First-principles data

compound, space group, case, lab value, theory, remark, calculated E_gap [eV]
monoclinic NbSe2, C2/m, -, "NbSe2 (trigonal prismatic polymorph): band gap 0 eV (a metal, no gap)", HLE17, -, 0.0
orthorhombic Ti3Nb2Zn, Cmmm, keeping the Ti3Mo2Zn lattice, -, HSE06, -, 0.0
tetragonal BaZrO3, I4/mcm, under +3% shear between [110] and [001], "unstrained BaZrO3 (Pm-3m): band gap 4.97 eV (powder, 295 K, diffuse reflectance)", HSE06, -, 4.6
trigonal Cs2KCl3, P-3m1, -, -, HSE06, -, 6.2
orthorhombic Cl, Fmmm, at 2 gigapascals, -, HSE06+D3(BJ), -, 2.4
monoclinic KSiH3, P21/m, keeping the RbSiH3 lattice, -, SCAN0, -, 3.8
orthorhombic Cu2O3, Fdd2, keeping the Ag2O3 lattice, -, PBEsol0, -, 2.0
CsTl2InCl6, R3, on the lattice of CsK2InCl6, -, B3PW91, -, 4.9
hexagonal In3BO3, P63/m, -, -, AM05, -, 0.0
Cd7Sn, Fm-3m, -, -, LDA, -, 0.0
VPt4, I4/m, -, -, HSE06, -, 0.0
monoclinic InAu2Bi, Pm, at 4 gigapascals, -, HSE06, doubtful: it relaxed to a cell whose proportions differ from the given one's by over 8%, 0.0
Ge3Sn6C, R3m, at 3 GPa, -, HSEsol, -, 0.0
tetragonal SnSi2Ge3, I-4m2, [001] axis strained uniaxially by -2%, -, LC-ωPBE, -, 4.9
tetragonal RbKSe, P42/mmc, -, -, LDA, -, 1.5
CdI2-type TiTe2, -, under +3% shear between [1-100] and [11-20], "unstrained TiTe2 (P-3m1): band gap 0 eV (metallic, no gap)", r²SCAN+D3(BJ), -, 0.0
rhombohedral Zr2VFe3, R-3m, at 16 gigapascals, -, optB88-vdW+SOC, -, 0.0
chalcopyrite CuBS2, -, [001] axis strained uniaxially by +4.5%, "CuBS2 (I-42d): optical gap 3.61 eV (at an unstated temperature, by diffuse reflectance, on a powder)", PBEsol+D3, -, 1.9
BaTe, Pm-3m, -, -, HSE06, -, 1.5
orthorhombic tridymite (SiO2), C2221, under biaxial strain of +1% in the (001) plane, "unstrained SiO2 (α-quartz, P3121): band gap 8.9 eV", HSE06, -, 7.3
monoclinic In2AlGaSe4, Cm, -, -, MS0, -, 0.9
W4S5Se3, P3m1, -, -, EV93, -, 0.4
tetragonal MgZn4Se2Te3, I-4m2, "+2.4% strain along [001], no Poisson relaxation", -, MGGAC, -, 2.4
Ge5Sb3, Pm-3m, -, -, MS0, -, 0.0
tetragonal AuAg2Sn, P4/mmm, -, -, HSE06, -, 0.0
hexagonal CsNdS2, P63/mmc, "+3% biaxial strain parallel to (0001), zero out-of-plane strain", -, r2SCAN, -, 1.3
trigonal Sc3YAl2N6, P-3m1, -, -, rSCAN, -, 0.5
Cd3Zn2STe4, Cm, -2.4% biaxial strain in the (010) plane, -, PBEsol+D3(BJ), -, 0.7
rhombohedral HgSc4As4Se, R3m, -, -, HSE06, -, 2.1
monoclinic BaBeSiO4, Cm, -, -, DD-PBE0, -, 7.9
VSeTe, P3m1, -, -, mBEEF, -, 0.0
tetragonal ScTiCu4In2, P4/mmm, -, -, HSE06, -, 0.0